Q: What does PET-OMAD-S (machine-learned potential) give for Ge5SiN8 [I-4] (+2% biaxial strain in the (001) plane)?
A: The volume is 11 Å³ per atom.

Q: What does PBEsol give for WMoCo6 [P-6m2]?
A: The volume is 11 Å³ per atom.

Task: estimate the revTPSS result for Ru<sub>4</sub>Ge<sub>3</sub>C [R3] (uniaxially strained by +1.5% along [0001]).
Answer: volume 13 Å³ per atom

Task: estimate the GFN1-xTB (tight binding) result for zinc-blende Si<sub>0.5</sub>Sn<sub>0.5</sub>.
Answer: volume 27 Å³ per atom

Q: What does PBE give for MgSnN<sub>2</sub> [R3m]?
A: The volume is 14 Å³ per atom.

Task: estimate the r2SCAN result for LaBiAl<sub>2</sub>O<sub>6</sub> [I-42m] (+3.6% equibiaxial strain in (001)).
Answer: volume 11 Å³ per atom

Task: estimate the PBE+D3(BJ) result for diaspore (HAlO2) [Pnma].
Answer: volume 7 Å³ per atom
When it is measured, the volume is 7.38 Å³/atom (diffraction).

Q: What does PBE+D3(BJ) give for Pt<sub>3</sub>SSe<sub>5</sub> [P3m1] (+1.5% equibiaxial strain in (0001))?
A: The volume is 19 Å³ per atom.

Task: estimate the GFN1-xTB (tight binding) result for ordered W<sub>0.5</sub>Mo<sub>0.5</sub>S<sub>1.5</sub>Se<sub>0.5</sub> [P3m1] (remark: doubtful: it relaxed to a cell whose proportions differ from the given one's by over 8%).
Answer: volume 18 Å³ per atom

Q: What does MACE-MPA-0 (machine-learned potential) give for SnBi<sub>5</sub> [P-62m]?
A: The volume is 31 Å³ per atom.

Q: What does PBE give for BiTaS<sub>4</sub> [Cmmm]?
A: The volume is 25 Å³ per atom.

Q: What does MACE-MPA-0 (machine-learned potential) give for MoSi7C8 [R3m] (+1% uniaxial strain along [0001])?
A: The volume is 11 Å³ per atom.

Task: estimate the CHGNet 0.3.0 (machine-learned potential) result for CaCuOS [Pmmm] (under an applied pressure of 1.5 GPa).
Answer: volume 16 Å³ per atom

Task: estimate the PET-OMat-S (machine-learned potential) result for Sc<sub>2</sub>AlN<sub>3</sub> [C2/m].
Answer: volume 11 Å³ per atom

Q: What does PET-MAD-S 1.6 (machine-learned potential) give for HfSi<sub>2</sub>CGe<sub>2</sub> [P3m1]?
A: The volume is 16 Å³ per atom.

Q: What does PET-MAD-S 1.6+D3(BJ) (machine-learned potential) give for ordered In<sub>0.5</sub>Ga<sub>0.5</sub>Se<sub>0.75</sub>Te<sub>0.25</sub> [P3m1] (-1.6% equibiaxial strain in (0001))?
A: The volume is 28 Å³ per atom.